Computed values

With PBE, we obtain for Mg₂PdAg [Fm-3m] a calculated band gap E_g of 0.00 eV.
Calculations on LuBiF₆ [P2₁/m] with DD-r2SCANH with spin-orbit coupling yield a calculated band gap E_g of 7.74 eV.
Calculations on AlSe [R3m] with HSE06 yield a calculated band gap E_g of 1.86 eV.
With HSE06, we obtain for BaCaSiO₄ [P3] a calculated band gap E_g of 6.34 eV.
Calculations on SrCa₂Br₆ [Pbcn] with HSE06 yield a calculated band gap E_g of 5.89 eV.
With r2SCAN, we obtain for La₃MnAsO₃Te [P4/nmm] a calculated band gap E_g of 1.06 eV.
Calculations on NaLaS₂ [P-3m1] with GW (G0W0@r2SCAN) yield a calculated band gap E_g of 4.03 eV.
With HSE06, we obtain for YMoBO₆ [P2₁] a calculated band gap E_g of 4.69 eV.
With r2SCAN+U, we obtain for Zn2Al3CrO8 [R-3m] a calculated band gap E_g of 3.85 eV.
Calculations on InF3 [R-3c] with HSE06 yield a calculated band gap E_g of 6.32 eV. In the lab, it shows a band gap of 8.2 eV.
Calculations on Pt₂Sb [Cmc2₁] with r2SCAN yield a calculated band gap E_g of 0.00 eV.
With r2SCANh, we obtain for BaAl₂Te₄ [P4/nbm] a calculated band gap E_g of 2.53 eV.
With HSE06, we obtain for LiAg₂FeF₆ [Fm-3m] a calculated band gap E_g of 4.31 eV.
With r2SCANh, we obtain for BaO [I4₁md] a calculated band gap E_g of 3.69 eV. As measured, BaO (Fm-3m) has a band gap of 3.95 eV.
With HSE06, we obtain for ZrOSe [P4/nmm] a calculated band gap E_g of 1.36 eV.
Calculations on CrWO₃F₃ [R3] with r2SCAN+U yield a calculated band gap E_g of 2.91 eV.
With r2SCANh, we obtain for Na₂TiTeO₆ [R3] a calculated band gap E_g of 4.21 eV.
Calculations on LiBeP [Pnma] with HSE06 yield a calculated band gap E_g of 1.91 eV.
With PBE, we obtain for NaNbSe₂ [P6₃/mmc] a calculated band gap E_g of 0.48 eV.
Calculations on BiI3-type ErI₃ with HSE06 (remark: 4f levels left out) yield a calculated band gap E_g of 3.74 eV.
With HSE06+D3, we obtain for γ′-GaSe [R-3m] a calculated band gap E_g of 1.67 eV. When GaSe (phase not stated) is measured, the band gap is 2.02 eV (298 K).
Calculations on Na3ScO2(N3)2 [C2/m] with HSE06 yield a calculated band gap E_g of 4.86 eV.
With r2SCAN+U, we obtain for LiCuFe₂F₈ [P-1] a calculated band gap E_g of 0.54 eV.
With PBE, we obtain for Re3Se4Cl [P-1] a calculated band gap E_g of 1.24 eV. In experiments on it, the band gap is 1.58 eV (electronic gap, exfoliated multilayer flakes).
Calculations on BaMn₂O₄ [P2₁/c] with r2SCAN+U+rVV10 yield a calculated band gap E_g of 2.50 eV.
Calculations on NaCaP [P-62m] with r2SCANh yield a calculated band gap E_g of 2.24 eV.
Calculations on Cs₂PbO₂ [P-1] with r2SCAN+rVV10 yield a calculated band gap E_g of 2.09 eV.
Calculations on Cu₂SnBr₂Cl₄ [P1] with HSE06 yield a calculated band gap E_g of 2.02 eV.
Calculations on CsCl-type LaHg [Pm-3m] with PBE yield a calculated band gap E_g of 0.00 eV.
Calculations on NaMn2F6 [C2] with r2SCAN+U yield a calculated band gap E_g of 1.25 eV.
With r2SCAN, we obtain for Na₂BaW₂O₈ [R-3] a calculated band gap E_g of 5.76 eV.
With HSE06, we obtain for double perovskite Cs₂BiCuCl₆ a calculated band gap E_g of 2.09 eV.